Sc6PtSe5 (C2/m); PET-MAD-S 1.6 (machine-learned potential); arithmetic mean of the Voigt and Reuss shear moduli: 38.03 GPa; E_Hill: 94.05 GPa; Poisson's ratio (Voigt–Reuss–Hill average): 0.237; longitudinal sound velocity vl (polycrystalline): 4.419 km/s; aggregate shear-wave velocity VS: 2.596 km/s; elastic-constant Debye temperature TD: 310.1 K
η-Fe5Si3, Ni at the Si position, sublattice concentration 1/12; MACE-MPA-0 (machine-learned potential); substitution energy: 1.7 eV
PbLa2I2 (P-3m1, trigonal), 2D slab, number of layers: 3; r2SCAN+rVV10; cleavage energy: 0.2 J/m^2
NiSb2 (nickel diantimonide) (Pa-3, cubic); r2SCAN+rVV10; cell volume per atom: 20 A^3/atom [expt.: NiSb2 (Pnnm): volume 19.00 Å³/atom (diffraction)]
ordered In0.5Al0.5As (Amm2, orthorhombic), Sb at the As position (next to 1 As), sublattice concentration 1/18; PBEsol; substitution energy: 0.1 eV
AlB2 (aluminum diboride) (P6/mmm, hexagonal), P at the B position, sublattice concentration 1/48; OFR2; mean density of states in a window of roughly ±0.4 eV centred on EF: 0.134 states/eV per atom
GdScO3 (P21/m); rigid-ion Morse (force field) (remark: without LO-TO splitting); highest Γ-point phonon frequency: 831 cm-1 [expt.: GdScO3 (Pnma): highest zone-centre phonon 669 cm⁻¹ (single crystal, polarized Raman scattering at room temperature)]
ordered Ba0.2Ca0.8Te (C2/m, monoclinic); PBEsol; cell volume per atom: 33 A^3/atom
Sb2AsS2 (C2/m, monoclinic), Al at the S position (3-fold site), with 8.33% aluminum; r2SCAN+D3(BJ); mean density of states in a window of roughly ±0.4 eV centred on EF: 0.166 states/eV per atom
Ti3Ir2Pd (P4/mmm), neutral Pd-on-Ir antisite, 24-atom cell, from the pure elements; LDA (remark: doubtful: it includes the strain energy of another functional's geometry); defect formation enthalpy ΔHf: 0.6 eV
Ga4InP4As (Cm, monoclinic); PBEsol; lowest zone-center optical phonon frequency (negative if imaginary): 63.45 cm-1
B2 MnNi (Pm-3m, cubic), As at the Mn position, sublattice concentration 1/16; r2SCAN+rVV10; mean density of states in a window of roughly ±0.4 eV centred on EF: 0.539 states/eV per atom; spin polarization near the Fermi level: -43.84 %; net spin magnetization integrated over the cell: 72.14 Bohr magnetons; maximum site-projected spin moment: 3.882 Bohr magnetons
HfY2O5 (Cmcm, orthorhombic), (001) surface plane, slab thickness = 5.4 Å; vdW-DF-C09; electron affinity (EA): 1.1 eV
LiNbIrAl (F-43m), neutral Li vacancy, 32-atom cell, from the pure elements; PET-OMat-S (machine-learned potential); defect formation enthalpy ΔHf: 0.7 eV
GdKTe2 (R-3m, rhombohedral), (10-10) surface plane, slab thickness = 7.7 Å; HSE12; IP: 5.0 eV
AgZnTe2 (I-42d), (110) surface, 4.4 Å film; PBEsol; WF: 5.5 eV
Ir4Al (I4/m), (001) surface, 9.6 Å film; HSE06; computed energy gap: 0.0 eV
Sr2ScO3F (P4/nmm), (100) surface, 8.0 Å film; SOGGA; IP: 4.5 eV
Sn2SrCs2Se4 (C2/m, monoclinic), neutral Sn-on-Se antisite defect (7-fold site), supercell size: 27 atoms; PBEsol+SOC (remark: doubtful: the moment doesn't fit the electron count, so bands are partly filled on this k-mesh); net spin magnetization integrated over the cell: 1.855 Bohr magnetons; maximum site-projected spin moment: 0.526 Bohr magnetons; max. abs. orbital moment on a single atom: 0.014 Bohr magnetons
ZnHg2SeTe2 (P3m1, trigonal), neutral Se vacancy, 24-atom host supercell, chemical potentials taken from the elemental phases; HSE06 (remark: doubtful: it includes the strain energy of another functional's geometry); defect formation enthalpy ΔHf: 1.7 eV
Cu4BaP2 (C2/m, monoclinic); r2SCAN; shortest nearest-neighbor distance: 2.266 angstrom
Ni8PtV2 (C2/m, monoclinic); SevenNet-l3i5 (machine-learned potential); lowest zone-center optical phonon frequency (negative if imaginary): 105.8 cm-1
Co9B2Si4 (I-42m, tetragonal), neutral Si vacancy, supercell size: 30 atoms; HSE03; mean density of states in a window of roughly ±0.4 eV centred on EF: 0.226 states/eV per atom; spin polarization near the Fermi level: 1.38 %; net spin magnetization integrated over the cell: 19.98 Bohr magnetons; maximum site-projected spin moment: 1.749 Bohr magnetons
Mo2WSe6, neutral Mo-on-Se antisite defect (next to 2 Mo and 1 W) in a sheet, supercell size: 27 atoms; LAK; computed energy of the lowest unoccupied state relative to the highest occupied state: 0.631 eV